Calculated properties

NbP in I4$_1$md, tetragonal, (110)-oriented surface, 8.2 Å thick layer by rSCAN (remark: doubtful: so small a gap may close between the k-points) → calculated band gap 0.08 eV [lab value: bulk NbP (I41md): band gap = 0 eV (a metal, no gap)]
ZrTe$_2$ in P$\bar{3}$m1, trigonal, two-dimensional (2D) nanosheet, 4-layer-thick film by PBE+D3(BJ) → mean nearest-neighbour distance 2.890 angstrom, thickness between the outermost atoms 23.39 angstrom, average interlayer spacing 6.573 angstrom
Te in Cmmm, orthorhombic, (100)-oriented surface, 9.0 Å thick layer by DFT-PBEsol (remark: doubtful) → DOS within ~0.2 eV of E$_F$ 0.675 states/eV per atom
CsRbAu2Se2, (010) film, about 11 Å thick (on the ordered crystal's own axes), with K for the outermost Rb by DFT-PBE → mean nearest-neighbour distance 2.800 angstrom, thickness between the outermost atoms 7.328 angstrom, shortest interatomic distance between a substituted site and the remainder of the film 3.222 angstrom
TiHfCN in R3m, rhombohedral, (11$\bar{2}$0)-oriented surface, 7.8 Å thick layer by DFT-PBEsol → work function φ 3.38 eV
Zr2CoNiIn in Cmmm by DFT (r2SCAN) (remark: doubtful: it includes the strain energy of another functional's geometry) → ΔH$_f$ -0.44 eV atom⁻¹
AlBAs$_2$ in R3m, rhombohedral, (11$\bar{2}$0)-oriented surface, 9.1 Å thick layer by DFT-PBE (remark: doubtful: it includes the strain energy of another functional's geometry) → E$_{surf}$ 0.49 J m⁻²
Hf$_2$SnS$_6$ in C2/m, monoclinic, two-dimensional (2D) nanosheet, 2-layer-thick film by DFT-PBEsol → IP 6.56 eV
Cd2Hg2ZnS5 in Imm2 by DFT-PBEsol → orientationally averaged effective hole mass (harmonic average) 0.152 mₑ, shear modulus (VRH average) 18.90 GPa, modulus of elasticity (Hill average) 51.61 GPa, VRH Poisson's ratio 0.365, polycrystalline longitudinal sound velocity 3.879 km/s
B2 NiGa by DFT (LDA) → DOS within ~0.4 eV of E$_F$ 0.476 states/eV per atom
ZrTiSiGe in Pm by DFT-PBEsol → DOS within ~0.4 eV of E$_F$ 0.410 states/eV per atom
InGaSTe in Pmn2$_1$, orthorhombic by MACE-MPA-0+D3(BJ) (machine-learned potential) → volume 25.2 A^3/atom
Na$_3$ClI$_2$ in P$\bar{3}$m1, trigonal by DFT-PBE → ΔH$_f$ -1.52 eV atom⁻¹
monoclinic Sb2SSeTe in #11, free-standing 2D crystal, layer number N = 1 by PBE+D3(BJ) → energy of cleavage 0.38 J m⁻²
tetragonal Fe$_2$As in P4/nmm, tetragonal by DFT-PBE → DOS within ~0.4 eV of E$_F$ 0.979 states/eV per atom, spin polarisation near the Fermi level -53.75 %, maximum spin magnetic moment on a single atom 2.503 μ_B [lab value: ordered moment = 2.05 μB (Cu2Sb type, for Fe, site M(II))]
Mg$_2$CdHg$_3$Te$_6$ in C2, monoclinic by DFT-PBEsol → volume 34.1 A^3/atom
Au in Fm$\bar{3}$m, cubic by DFT-PBEsol → a 4.104 angstrom, density 18.93 g/cm^3, mean nearest-neighbour distance 2.902 angstrom, mean nearest-neighbour (NN) distance of gold for a coordination number of 12 2.902 angstrom [lab value: a = 4.07 Å (fcc, 298 K), density = 19.32 g/cm³ (fcc, 273 K)]
antifluorite Na$_2$Te, neutral sodium self-interstitial, 24-atom supercell, Te-rich conditions by MACE-MPA-0 (machine-learned potential) → ΔE$_f$ 1.47 eV
Ge$_2$SbGaTe$_5$ in P3m1, trigonal, neutral antisite tellurium on the gallium sublattice, 36-atom host supercell by rev-vdW-DF2 → mean radial displacement of the defect's first coordination shell (positive outward) 0.133 angstrom, max. displacement of host atoms 0.188 angstrom
SnPb$_3$F$_8$ in Pm$\bar{3}$m, cubic by DFT-PBEsol → speed of sound (shear waves, polycrystal) 1.792 km/s, Debye temperature from elastic constants 234.5 K
CsInTe$_3$ in P2$_1$/c, monoclinic, (010)-oriented surface, 13.3 Å thick layer by DFT-PBEsol → mean nearest-neighbour distance 2.993 angstrom, vertical distance between the film's topmost and bottommost nuclei 11.59 angstrom, minimum interatomic distance 2.771 angstrom
ReCoP in Pnma, orthorhombic, (010)-oriented surface, 7.5 Å thick layer by DFT-PBEsol → DOS within ~0.2 eV of E$_F$ 0.898 states/eV per atom
InSb in P4/nmm, tetragonal, two-dimensional (2D) nanosheet, 2-layer-thick film by PBE+D3(BJ) (remark: doubtful: the k-mesh, or the interpolation on it, may be too coarse) → DOS within ~0.2 eV of E$_F$ 0.132 states/eV per atom
monteponite (CdO), (001)-oriented surface, 4.7 Å thick layer by DFT (LDA) → calculated band gap 0.00 eV [lab value: bulk CdO (Fm-3m): optical gap = 2.2 eV]